First-principles data

When Au₃Zn (Pm3̄m, No. 221) is calculated with MACE-MPA-0 (machine-learned potential), the polycrystalline longitudinal sound velocity is 3.054 km s⁻¹, the vt (polycrystal) is 1.102 km s⁻¹ and the θD from the mean sound velocity is 144.5 K.
When MnGaSn (I4mm, No. 107) is calculated with PBEsol (remark: not the ground state), the average volume per atom is 15.9 Å^3/atom.
We ran OFR2 on Hf2CS MAX phase (P63/mmc) and found that its mean density of states in a window of roughly ±0.2 eV centred on EF is 0.189 states/eV per atom.
We ran r2SCAN on tetragonal calcium tungstate (+3% uniaxial strain along [001]) (remark: without LO-TO splitting) and found that its top zone-centre optical mode is 924 cm⁻¹. In the lab, unstrained CaWO4 (scheelite, I41/a) shows a highest zone-centre phonon of 912 cm⁻¹ (single crystal, Raman, Ag mode).
We ran MACE-MPA-0+D3(BJ) (machine-learned potential) on Al₃BSb₄ (Amm2, No. 38) and found that its average volume per atom is 26.2 Å^3/atom.
We ran AM05 on BAl₃P₃Sb (Pmm2, No. 25) and found that its average volume per atom is 19.9 Å^3/atom.
When ordered Hf₀.₅Zr₀.₅V₅ (C2/m, No. 12) (+1.6% biaxial strain in the (001) plane) is calculated with r2SCAN, the unit-cell edge length a is 9.131 Å, the unit-cell parameter b is 6.266 Å, the lattice parameter c is 6.674 Å, the mass per unit volume is 7.214 g cm⁻³, the ⟨dNN⟩ is 2.510 Å and the shortest bond length from Zr to its first coordination sphere is 2.768 Å.
We ran PBEsol on Cd₄MgBeSe₅Te (Cm, No. 8) and found that its average volume per atom is 26.7 Å^3/atom.
We ran SCAN+rVV10 on LiBeP (R3̄m, No. 166) (remark: doubtful: the cell isn't fully relaxed) and found that its directional harmonic mean hole mass ⟨1/mh*⟩⁻¹ is 0.340 m_e.
We ran r²SCAN+rVV10 on GaSbNAs (Pmn2₁, No. 31) and found that its average volume per atom is 19.5 Å^3/atom.
We ran HSE06 on Sc₂In₂AlN₅ (R3̄m, No. 166) and found that its calculated Eg^dir is 3.068 eV.
We ran HSE06 on YCu₂Sn (Fm3̄m, No. 225) (remark: without LO-TO splitting) and found that its top zone-centre optical mode is 186 cm⁻¹.
When LaIrAs (I4₁md, No. 109) is calculated with revTPSS, the mean density of states in a window of roughly ±0.2 eV centred on EF is 0.575 states/eV per atom.
When Mg₃CuAl₃Ge₂ (P6̄2m, No. 189) is calculated with PBEsol, the average volume per atom is 17.3 Å^3/atom.
We ran SevenNet-l3i5+D3(BJ) (machine-learned potential) on SiGe₃S₄Se₄ (Imm2, No. 44) (remark: doubtful: it relaxed to a cell whose proportions differ from the given one's by over 8%) and found that its modulus of rigidity (Hill average) is 6.54 GPa, its isotropic Young's modulus in the Voigt–Reuss–Hill (VRH) scheme is 17.31 GPa, its frequency of the highest optical mode at Γ in the computed cell is 501.7 cm⁻¹, its alloy formation enthalpy from the Cmmm parent compounds SiSSe and GeSSe is 1.704 meV per atom and its Poisson's ratio (Voigt–Reuss–Hill average) is 0.324.
When KYO₂ (P6₃/mmc, No. 194) is calculated with r2SCAN, the frequency of the lowest Γ-point optical mode (negative values denote imaginary frequencies) is 53.78 cm⁻¹, the average κL at 300 K is 9.329 W m-1 K-1, the phonon thermal conductivity κph in the plane normal to c at 300 K is 11.53 W m-1 K-1, the lattice thermal conductivity κL along c at 300 K is 4.933 W m-1 K-1 and the lattice thermal conductivity (κxx + κyy + κzz)/3 at 300 K with one isotope per element is 9.406 W m-1 K-1.
When Ag₂In₄Ni₂Bi₃Sb (C2, No. 5) is calculated with HSE06, the mean density of states in a window of roughly ±0.4 eV centred on EF is 0.377 states/eV per atom.
We ran r2SCAN on Sn₂Ge₂STe₃ (R3m, No. 160) (+1.5% biaxial strain in the (0001) plane) and found that its calculated Eg^dir is 0.651 eV.
We ran evGW0@r²SCAN on MgSc₂HfO₆ (R3, No. 146) and found that its calculated energy band gap is 7.42 eV.
We ran AM05 on Au₃AgZn₄ (R3̄m, No. 166) and found that its mean density of states in a window of roughly ±0.2 eV centred on EF is 0.236 states/eV per atom.
When BaCaZn₂Si₂ (P3̄m1, No. 164) (on the lattice of BaCaZn2Ge2) is calculated with HSEsol (remark: without LO-TO splitting), the top zone-centre optical mode is 286 cm⁻¹.
We ran MACE-MPA-0 (machine-learned potential) on Ti₂FeIr₂CuGa₂ (P4̄m2, No. 115) and found that its bulk elastic modulus is 185 GPa.
We ran PBEsol on LiLa2AuO2Te2 (P-4m2) and found that its elastic stiffness constant C13 is 47.66 GPa, its elastic stiffness constant C33 is 76.97 GPa, its elastic stiffness constant C44 is 29.38 GPa, its Poisson's ratio (Voigt–Reuss–Hill average) is 0.294, its polycrystalline longitudinal sound velocity is 3.799 km s⁻¹ and its vt (polycrystal) is 2.053 km s⁻¹.
We ran PBEsol on CrVO4-type GaPO4 (Cmcm) and found that its average volume per atom is 10.4 Å^3/atom. In experiments on GaPO4 (P3121), the volume is 12.60 Å³/atom (173 K, diffraction).